Computed values

When Cr1 Cs1 O8 S2 (P-3, #147) is calculated with PBEsol+U (remark: doubtful), the hole mass (harmonic mean over directions) is 6.401 m_e.
When Ba3 F8 O6 Pb1 W2 (P1, #1) (fixed Ba3CaW2O6F8 cell) is calculated with DFT-r2SCAN, the hole mass (harmonic mean over directions) is 3.651 m_e.
When LiLu2NbO6 (P21/c) (-0.8% biaxial strain in the (010) plane) is calculated with DFT-r2SCAN (remark: doubtful), the hole mass (harmonic mean over directions) is 2.790 m_e.
When S3 Zr1 (P2_1/m, #11) (-0.75% axial strain in the [001] direction) is calculated with HSE06+D3 (remark: doubtful), the hole mass (harmonic mean over directions) is 0.777 m_e. Experiment gives unstrained S3 Zr1 (P21/m) a hole mass of 0.49 m_e (along a, nano-ARPES).
When As2 Be1 Ge1 Na2 (P3m1, #156) is calculated with SCAN (remark: doubtful), the hole mass (harmonic mean over directions) is 0.221 m_e.
When Ba1 C2 Ni1 O6 (R-3m, #166) is calculated with DFT-r2SCAN (remark: not the ground state), the hole mass (harmonic mean over directions) is 2.949 m_e and the largest spin moment on one atom is 1.741 μB.
When Mg4 S1 Se4 Zn1 (P1, #1) (-3% axial strain in the [001] direction) is calculated with DFT-r2SCAN, the hole mass (harmonic mean over directions) is 0.578 m_e, the energy relative to the unstrained cell is 3.883 meV/atom and the uniaxial stress, positive in tension is -1.597 GPa.
We ran r2SCAN-L on H4 Si1 (C2/c, #15) (P = 2 GPa) and found that its hole mass (harmonic mean over directions) is 1.093 m_e.
We ran DFT-PBEsol on RbScS2 (P63/mmc) (on the lattice of CsScS2) and found that its hole mass (harmonic mean over directions) is 0.558 m_e.
When Au1 Na1 O2 (Cmcm, #63) (+1% axial strain in the [010] direction) is calculated with AM05, the hole mass (harmonic mean over directions) is 2.089 m_e, the energy relative to the unstrained cell is 0.540 meV/atom and the uniaxial stress, positive in tension is 0.970 GPa.
When high tridymite (SiO2) is calculated with LMBJ (remark: doubtful), the hole mass (harmonic mean over directions) is 1.918 m_e.
We ran DFT-PBEsol on Hf1 O5 Y2 (Cmcm, #63) ((001) in-plane biaxial strain of +1.2%) and found that its hole mass (harmonic mean over directions) is 1.667 m_e, its energy relative to the unstrained cell is 3.913 meV/atom and its mean in-plane stress, positive in tension is 3.602 GPa.